{"formula": "indium gallium aluminum arsenide InGaAlAs3", "sg": "Cm", "xc": "mBEEF", "mean electron mass [m_e]": 0.07}
{"formula": "intermetallic WTa2Pt", "sg": "P4/mmm", "xc": "EAM (force field)", "remark": "doubtful: it relaxed to a cell whose proportions differ from the given one's by over 8%", "elastic constant C44 [GPa]": 91.39, "Poisson's ratio (Hill average)": 0.347, "longitudinal speed of sound in a polycrystal [km/s]": 4.095, "transverse speed of sound in a polycrystal [km/s]": 1.983, "elastic Debye temperature [K]": 257.3}
{"formula": "calcium bromide (CaBr2)", "sg": "R-3m", "xc": "HSE06+D3(BJ)", "calculated band gap [eV]": 5.76}
{"formula": "barium lithium silver phosphide Ba4LiAg3P4", "sg": "Imm2", "xc": "PBEsol", "energy of formation [eV/atom]": -0.83}
{"formula": "palladium ditelluride (PdTe2)", "sg": "P-3m1", "case": "+1% uniaxial strain along [11-20]", "xc": "rev-vdW-DF2", "volume [Å³/atom]": 25.9, "experimental value": "unstrained PdTe2 (P-3m1): volume 23.90 Å³/atom (113 K, diffraction)"}
{"formula": "Lu4SnN2S", "sg": "P-6m2", "xc": "r2SCAN", "energy of formation [eV/atom]": -1.70}
{"formula": "K2BeO2", "sg": "I4/mmm", "xc": "PBEsol", "volume [Å³/atom]": 17.9}
{"formula": "gold aluminum selenide AuAlSe2", "sg": "C2/c", "xc": "r2SCAN", "hole mass (harmonic mean over directions) [m_e]": 0.476, "highest zone-centre vibration of the computed cell [cm⁻¹]": 368.7}
{"formula": "B2Al3N3P2", "sg": "R3m", "xc": "r2SCAN+SOC", "energy of formation [eV/atom]": -0.58}
{"formula": "Ti4Zn", "sg": "I4/mmm", "case": "-1.2% biaxial strain in the (100) plane", "xc": "r2SCAN", "volume [Å³/atom]": 16.3}
{"formula": "Al8Cu3Ir", "sg": "P422", "xc": "LDA", "remark": "doubtful: the cell and its end members may not have kept one structure", "energy of mixing from Al2Cu and Al2Ir in the I4/mcm structure [meV/atom]": -2.029}
{"formula": "Ga3Al2BAs6", "sg": "P3m1", "case": "+1.6% biaxial strain in the (0001) plane, other dimensions held", "xc": "LDA", "energy relative to the unstrained cell [meV/atom]": 6.245, "mean in-plane stress, positive in tension [GPa]": 2.908}